Calculated properties

compound & symmetry & case & lab value & functional & remark & V/N [A^3/atom] \\
\hline
Mg-La-Sc-Cd compound MgLaScCd & #216 & - & - & TM & - & 26 \\
tantalum vanadium nitride (TaV$_2$N$_3$) & #123 & - & - & PBEsol & - & 11 \\
W-Nb-Ru-Ni compound WNbRuNi & #47 & - & - & PET-OMat-S (machine-learned potential) & - & 15 \\
scandium telluride (Sc$_2$Te) & #139 & - & - & rMS-RPBEl & - & 23 \\
GaAl$_3$N$_3$As & #6 & - & - & PET-OMAD-S (machine-learned potential) & - & 13 \\
tungsten tantalum silicide (WTaSi$_2$) & #187 & - & - & r²SCAN & - & 15 \\
TlBiSe$_2$ (thallium bismuth diselenide) & #160 & - & - & HSE06 & - & 30 \\
Sn$_2$Pb$_3$Se$_2$Te$_3$ & #160 & - & - & r²SCAN & - & 32 \\
Sc-Co-Hf compound ScCo$_2$Hf & #225 & - & - & PBEsol & - & 15 \\
VTi$_2$SiC$_4$ & #156 & - & - & WC & - & 12 \\
InSb & P42/mnm & - & InSb (F-43m): volume = 33.98 Å³/atom (diffraction) & LDA & - & 35 \\
SnGe3Si6 & I-4m2 & - & - & GFN1-xTB (tight binding) & - & 24 \\
beta-Si3N4 & P63/m & - & volume = 10.39 Å³/atom (150 K, diffraction) & N12-SX & - & 10 \\
Hf-Mn-Au compound HfMnAu$_4$ & #123 & at 4 GPa & - & r²SCAN & - & 17 \\
TiSi3C4 & P-4m2 & - & - & GFN1-xTB (tight binding) & - & 11 \\
BaMgS$_2$O$_8$ & #148 & (10$\bar{1}$0)-plane biaxial strain: -1.2% & - & SevenNet-0+D3(BJ) (machine-learned potential) & - & 13 \\
Y-Zr-Li compound YZrLi$_2$ & #225 & - & - & r²SCAN+D3(BJ)-ATM & - & 22 \\
ordered GaTe$_{0.125}$Se$_{0.875}$ & #156 & uniaxial strain ε = -0.75% along [11$\bar{2}$0] & - & PET-MAD-S 1.6+D3(BJ) (machine-learned potential) & - & 25 \\
Al5P2As3 & I-4m2 & - & - & LDA & - & 21 \\
L21 MnIr$_2$Ga & - & - & - & r²SCAN & - & 14 \\
Ta-Nb compound Ta$_5$Nb & #65 & - & - & PBEsol & - & 18 \\
lanthanum tin sulfide (La$_4$SnS$_3$) & #139 & - & - & PBEsol & - & 27 \\
titanium aluminum indium nitride (Ti$_6$AlInN$_2$) & #225 & - & - & r²SCAN & - & 14 \\
magnesium manganese mercury telluride (MgMn$_2$Hg$_2$Te$_5$) & #44 & - & - & HSE06 & not the ground state & 34 \\